Computed values

- Zr2TaFe6 (space group P-3m1): DFT-PBEsol net moment 0.9 μB per atom
- Hf3Co4Ru2Sn3 (space group I4/mmm): DFT (r2SCAN) bulk modulus 182 GPa
- CsKTe (space group P63): SCAN volume 45 Å³ per atom
- Fe3Mo2O9 (space group P21): r²SCAN+U magnetisation with spins free to turn 0.03 T, net moment per magnetic atom with spins free to turn 0.07 μB
- MgNi2Bi (space group P-3): r²SCAN+rVV10 energy of formation -0.1 eV per atom
- BeMnO2 (space group I-42d): r²SCAN+U volume 9 Å³ per atom
- W3N5 (space group C2/m): DFT (r2SCAN) density 11.42 g/cm³, energy above competing phases 152 meV/atom, cohesive energy 6.36 eV/atom, states at Fermi level 0.16 per eV per atom [experiment: W0.6N (alloy, δ_H^IV, P63): density = 10.63 g/cm³ (film, X-ray density from approximate composition)]
- Li2AgAsS4 (space group I-4): DFT (r2SCAN) bulk modulus 38 GPa
- orthorhombic Mn2B: DFT (r2SCAN) bulk modulus 222 GPa
- Li3PO4 (space group P-43n): DFT (r2SCAN) volume 9 Å³ per atom [experiment: Li3PO4 (Pnma): volume = 9.83 Å³/atom (diffraction)]
- MgCN2 (space group P63/mmc): r²SCAN+rVV10 shear modulus 26 GPa, Young's modulus 73 GPa
- DyMn8Si (space group Cmcm): DFT (r2SCAN) volume 16 Å³ per atom